Computed values

With HSE06, we obtain for orthorhombic AlCd₂NS₂ [Cmc2₁, orthorhombic] (with the lattice vectors of Zn₂AlNS₂) a calculated electronic band gap of 3.21 eV.
With AK13, we obtain for monoclinic Ag₃InO₈P₂ [C2/m, monoclinic] (+3% isotropic strain within the (001) plane) a calculated electronic band gap of 2.46 eV.
With HSE06, we obtain for Hg3CdS4 [P-43m] (on the lattice of Pb3CdS4) a calculated electronic band gap of 0.30 eV.
With HSE06+D3(BJ), we obtain for trigonal Bi₂Se [P3̄m1, trigonal] (+0.75% shear, axes [112̄0] and [11̄00]) a calculated electronic band gap of 0.00 eV.
Calculations on rhombohedral Co₃IrY₂ [R3̄m, rhombohedral] with r2SCAN+rVV10 yield a calculated electronic band gap of 0.00 eV.
With PBEsol, we obtain for a sheet of TiS2 (+1% biaxial strain in its plane) a calculated electronic band gap of 0.00 eV.
Calculations on orthorhombic Ni₅Zn [Cmmm, orthorhombic] with HSE06 yield a calculated electronic band gap of 0.00 eV.
Calculations on monoclinic C₂H₆Mg [P2₁/c, monoclinic] with HSE06+D3(BJ) yield a calculated electronic band gap of 4.88 eV.
Calculations on monoclinic F₂NbO₈Ti₂V [Cm, monoclinic] (with the lattice vectors of Zr₂NbVO₈F₂) with r2SCAN yield a calculated electronic band gap of 2.68 eV.
Calculations on orthorhombic C₃Ge₃Si₄Sn₂ [Pmm2, orthorhombic] (+2% isotropic strain within the (010) plane) with BEEF-vdW (remark: doubtful: the gap is so narrow that the bands may be crossed or inverted) yield a calculated electronic band gap of 0.05 eV.
Calculations on cubic Cl₆Cs₂HgPb [Fm3̄m, cubic] (-2.4% axial strain in the [111] direction) with HSE06 yield a calculated electronic band gap of 2.21 eV.
Calculations on cubic perovskite barium metaplumbate with HISS (remark: doubtful) yield a calculated electronic band gap of 0.29 eV.
With PBEsol, we obtain for orthorhombic potassium sodium niobate [Amm2, orthorhombic] a calculated electronic band gap of 1.95 eV.
Calculations on ZnWSe4 [P2/c] with PBEsol yield a calculated electronic band gap of 0.00 eV.
With TASK, we obtain for rhombohedral PtS₆SnTi [R3, rhombohedral] a calculated electronic band gap of 1.18 eV.
Calculations on rhombohedral BiSiTe₃ [R3̄, rhombohedral] with LDA yield a calculated electronic band gap of 0.72 eV. Experiment gives BiSiTe3 (R-3) a band gap of 0.25 eV (infrared absorption edge).
Calculations on monoclinic C₈H₁₀N₂ [P2₁/c, monoclinic] (P = 6 GPa) with HSE06+D3(BJ) yield a calculated electronic band gap of 6.99 eV.
Calculations on cubic AlCo₂Ni [Fm3̄m, cubic] (-1.6% axial strain in the [111] direction) with PBEsol yield a calculated electronic band gap of 0.00 eV.
Calculations on tetragonal Cd₂Mg₃Te₆Zn [P4̄m2, tetragonal] with HSE06 yield a calculated electronic band gap of 2.33 eV.
Calculations on rhombohedral HS₂V [R3m, rhombohedral] (with the lattice vectors of TaS₂H) with PBEsol+DMFT yield a calculated electronic band gap of 0.34 eV.
Calculations on trigonal Cd₂PbSeTe₂ [P3m1, trigonal] (P = 0.5 GPa) with HSE06 yield a calculated electronic band gap of 1.10 eV.
Calculations on C6H6N2OS2 [P21] (at 2 GPa) with PBEsol+D3(BJ) yield a calculated electronic band gap of 1.52 eV.
With MGGAC, we obtain for Pb3TeSeI2 [Cm] a calculated electronic band gap of 1.84 eV.
With r2SCAN+D3(BJ), we obtain for orthorhombic iodine (remark: doubtful) a calculated electronic band gap of 1.15 eV. In the lab, it shows a band gap of 1.3 eV.